{"formula": "MgMnTeO₆", "sg": "P312, #149", "case": "at 6 GPa", "xc": "PBEsol", "remark": "not the ground state", "average electron effective mass [m0]": 0.84}
{"formula": "MgAu₅Ag₂", "sg": "I4/mmm, #139", "xc": "r2SCAN", "mean density of states in a window of roughly ±0.2 eV centred on EF [states/eV per atom]": 0.276}
{"formula": "AgSnBi", "sg": "P4̄3m, #215", "xc": "PBEsol", "atomic volume [Å³/atom]": 26.5}
{"formula": "TiSHCl", "sg": "R3m, #160", "xc": "r2SCAN+D3(BJ)", "average electron effective mass [m0]": 1.66}
{"formula": "Zr2RuPt3Si4", "sg": "P-4m2", "case": "at 10 GPa", "xc": "HSE06", "mean density of states in a window of roughly ±0.2 eV centred on EF [states/eV per atom]": 0.249}
{"formula": "rutile MgF₂", "expt.": "highest zone-centre phonon 515 cm⁻¹ (polarized Raman scattering at room temperature)", "xc": "CHGNet 0.3.0 (machine-learned potential)", "remark": "without LO-TO splitting", "top zone-centre optical mode [cm⁻¹]": 459}
{"formula": "Ba₃Al₂Se₆", "sg": "I4/mmm, #139", "xc": "r2SCAN", "mean density of states in a window of roughly ±0.4 eV centred on EF [states/eV per atom]": 0.101}
{"formula": "SrZnYTaO₆", "sg": "F4̄3m, #216", "xc": "SCAN+rVV10", "harmonic average of the effective mass of holes over crystal directions [m0]": 0.688}
{"formula": "In2O3", "sg": "Cmc21", "case": "+3% biaxial strain in the (001) plane", "expt.": "unstrained In2O3 (R-3c): volume 12.61 Å³/atom (diffraction)", "xc": "r2SCAN", "atomic volume [Å³/atom]": 20.0}
{"formula": "PtMn", "sg": "P4/mmm, #123", "case": "+1.5% uniaxial strain along [100]", "expt.": "unstrained PtMn (P4/mmm): ordered moment 4.3 μB (for Mn, atomically ordered)", "xc": "HISS", "remark": "doubtful: the run may have ended in a false, metastable or unconverged electronic or spin state", "mean density of states in a window of roughly ±0.4 eV centred on EF [states/eV per atom]": 0.213, "largest local spin magnetic moment μ_spin [μB]": 4.510}
{"formula": "C14H6Br2O2", "sg": "P-1", "xc": "r2SCANh", "computed band gap [eV]": 2.01}
{"formula": "PdNi₂In", "sg": "P4/mmm, #123", "case": "+1% biaxial strain in the (001) plane", "xc": "CHGNet 0.3.0 (machine-learned potential)", "E(ε) − E(0) [meV/atom]": 0.922, "half-trace of the in-plane stress tensor (compression negative) [GPa]": 0.874}
{"formula": "gamma-WO₃", "xc": "r2SCAN", "remark": "doubtful", "harmonic average of the effective mass of holes over crystal directions [m0]": 1.758}
{"formula": "Fr2NaLiSe2", "sg": "P-4m2", "case": "-3% uniaxial strain along [100]", "xc": "HSE06", "strong-absorption edge at α = 10 × 10⁴ cm⁻¹ [eV]": 3.898, "reflectivity at 589 nm [%]": 13.17, "index of refraction n for 589 nm light": 2.139, "extinction coefficient k at 589 nm": 0.000, "index of refraction n for 193 nm light": 1.702, "extinction coefficient k at 193 nm": 1.449}
{"formula": "Cu2HfSSe2", "sg": "C2/m", "case": "+1.2% uniaxial strain along [010]", "xc": "r2SCAN", "E(ε) − E(0) [meV/atom]": 0.829, "uniaxial tensile stress (negative in compression) [GPa]": 1.146}
{"formula": "87R-SiC", "case": "+1.6% biaxial strain in the (0001) plane", "expt.": "unstrained SiC (R3m): volume 10.36 Å³/atom (diffraction)", "xc": "Tersoff (force field)", "atomic volume [Å³/atom]": 10.7}
{"formula": "C6H6BIO2", "sg": "P-1", "xc": "MS-B86bl", "computed band gap [eV]": 3.74}
{"formula": "NbAg2", "sg": "Immm", "xc": "PBEsol", "lowest q = 0 optical phonon frequency ν_opt (minus sign if imaginary) [cm⁻¹]": 90.59}
{"formula": "Zr₃TiCo₄Ge₄", "sg": "Pm, #6", "case": "+1.6% uniaxial strain along [100]", "xc": "MS1", "mean density of states in a window of roughly ±0.4 eV centred on EF [states/eV per atom]": 0.656}
{"formula": "Hg2ZnSeTe2", "sg": "P3m1", "case": "at 6 GPa", "xc": "PBEsol+D3(BJ)", "reflectivity at 589 nm [%]": 35.28, "index of refraction n for 589 nm light": 3.583, "index of refraction n for 193 nm light": 1.504, "extinction coefficient k at 193 nm": 2.325}
{"formula": "Pb5Si3Ge2", "sg": "Cm", "xc": "HSE06", "atomic volume [Å³/atom]": 30.2}
{"formula": "RbNa₂AgO₂", "sg": "I4/mmm, #139", "case": "on the lattice of CsNa2AgO2", "xc": "r2SCAN", "computed band gap [eV]": 1.99}
{"formula": "D022 VAl3", "sg": "I4/mmm", "case": "+1.2% shear strain between [100] and [001]", "xc": "PBEsol", "reflectivity at 589 nm [%]": 54.29, "index of refraction n for 589 nm light": 5.062, "extinction coefficient k at 589 nm": 2.747, "index of refraction n for 193 nm light": 0.814, "extinction coefficient k at 193 nm": 3.069}
{"formula": "V₂Au₂Al₃Ga", "sg": "Fmmm, #69", "xc": "PBEsol", "atomic volume [Å³/atom]": 14.7}
{"formula": "C₅H₈F₄N₂O", "sg": "C2/c, #15", "case": "+1.5% biaxial strain in the (001) plane, other dimensions held", "xc": "r2SCAN+D3(BJ)", "nearest-neighbor distance averaged over all atoms [Å]": 1.228, "minimum first-shell distance around N [Å]": 1.409, "longest N–X distance (X = first-shell neighbor) [Å]": 1.465}
{"formula": "Sr₂VGeO₆", "sg": "Fm3̄m, #225", "case": "+2.25% shear strain between [001] and [110]", "xc": "r2SCAN", "remark": "doubtful", "E(ε) − E(0) [meV/atom]": -1.094, "stress in shear [GPa]": 3.028}
{"formula": "ordered HgSe₀.₈Te₀.₂", "sg": "Immm, #71", "xc": "r2SCAN", "computed band gap [eV]": 0.00}
{"formula": "C₁₀H₈N₆", "sg": "P2₁/c, #14", "case": "+1.12% shear strain between [100] and [010]", "xc": "HSE06+D3", "computed minimum direct band gap [eV]": 4.313, "E(ε) − E(0) [meV/atom]": 0.024, "stress in shear [GPa]": 0.069}
{"formula": "V4Ni", "sg": "Fmmm", "xc": "SevenNet-0 (machine-learned potential)", "remark": "without LO-TO splitting", "top zone-centre optical mode [cm⁻¹]": 202}
{"formula": "NbMn₄Co", "sg": "F4̄3m, #216", "xc": "PET-OMat-S (machine-learned potential)", "lowest q = 0 optical phonon frequency ν_opt (minus sign if imaginary) [cm⁻¹]": 111.0}
{"formula": "In₄Al₂NAs₅", "sg": "P3m1, #156", "xc": "vdW-DF-cx", "remark": "doubtful: it includes the strain energy of another functional's geometry", "ΔHf [eV/atom]": -0.22}
{"formula": "AlGa₄NAs₄", "sg": "R3m, #160", "xc": "r2SCAN", "unit-cell edge length a [Å]": 3.843, "lattice parameter c [Å]": 47.26, "ρ_calc [g/cm^3]": 5.105, "nearest-neighbor distance averaged over all atoms [Å]": 2.293}